{"compound": "TiZr₅N₆", "space_group": "C2/m", "method": "r²SCAN", "volume per atom [Å³ per atom]": 11.7}
{"compound": "In₂CuRh₃", "space_group": "P4/mmm", "method": "r²SCAN", "volume per atom [Å³ per atom]": 15.2}
{"compound": "(NH4)3Ta2(NH)3Cl7", "space_group": "Cmcm", "method": "r2SCAN+rVV10", "volume per atom [Å³ per atom]": 13.3, "lab value": "volume = 12.52 Å³/atom (diffraction)"}
{"compound": "AgPt₂Y₃", "space_group": "Cmmm", "method": "r²SCAN", "volume per atom [Å³ per atom]": 21.9}
{"compound": "BiPd₈Mg₂", "space_group": "C2/m", "method": "r²SCAN", "volume per atom [Å³ per atom]": 16.0}
{"compound": "Al₄GaAg₃La₂", "space_group": "P4̄m2", "method": "r²SCAN", "volume per atom [Å³ per atom]": 21.1}
{"compound": "CoFeSi₂", "space_group": "P2₁", "method": "r²SCAN", "volume per atom [Å³ per atom]": 10.7}
{"compound": "AgK₅Cl₆", "space_group": "C2/m", "method": "r2SCAN+rVV10", "volume per atom [Å³ per atom]": 28.4}
{"compound": "Ca2Au3Si", "space_group": "Cm", "method": "r²SCAN", "volume per atom [Å³ per atom]": 21.2}
{"compound": "GeO2", "space_group": "C2", "method": "r²SCAN", "volume per atom [Å³ per atom]": 16.2, "lab value": "GeO2 (P42/mnm): volume = 9.26 Å³/atom (diffraction)"}
{"compound": "In₅Rh₂Ba", "space_group": "Immm", "method": "r²SCAN", "volume per atom [Å³ per atom]": 24.2}
{"compound": "In₉Rh₂K", "space_group": "P6/mmm", "method": "r²SCAN", "volume per atom [Å³ per atom]": 24.6}
{"compound": "Bi₄PaErSr₂", "space_group": "P2/m", "method": "r2SCAN+rVV10", "volume per atom [Å³ per atom]": 34.5}
{"compound": "BaFeGa3", "space_group": "Pm-3m", "method": "r²SCAN", "volume per atom [Å³ per atom]": 21.2}
{"compound": "HfZrSi2", "space_group": "Pmn21", "method": "r²SCAN", "volume per atom [Å³ per atom]": 17.3}
{"compound": "In₂₀Ni₁₁Y₄", "space_group": "C2/m", "method": "r²SCAN", "volume per atom [Å³ per atom]": 18.8, "lab value": "volume = 18.91 Å³/atom (diffraction)"}
{"compound": "CuSb₃P₆O₂₄", "space_group": "R3", "method": "r²SCAN", "volume per atom [Å³ per atom]": 12.8}
{"compound": "hydrogen chloride", "space_group": "Cmc2₁", "method": "r2SCAN+rVV10", "volume per atom [Å³ per atom]": 18.0, "lab value": "volume = 19.77 Å³/atom (diffraction)"}
{"compound": "ZnPt₃V₂", "space_group": "P4/mmm", "method": "r²SCAN", "volume per atom [Å³ per atom]": 14.3}
{"compound": "Al₂AuBa", "space_group": "R3m", "method": "r²SCAN", "volume per atom [Å³ per atom]": 26.6}
{"compound": "CuUSb₂", "space_group": "P2₁/m", "method": "r²SCAN", "volume per atom [Å³ per atom]": 23.4}
{"compound": "LuNa₃Cl₆", "space_group": "R3̄", "method": "r2SCAN+rVV10", "volume per atom [Å³ per atom]": 25.3}
{"compound": "Mn₂Sr₃O₅Cl₂", "space_group": "I4/mmm", "method": "r2SCAN+U", "volume per atom [Å³ per atom]": 15.5}
{"compound": "NiFe₃B₂", "space_group": "Fmm2", "method": "r²SCAN", "volume per atom [Å³ per atom]": 9.0}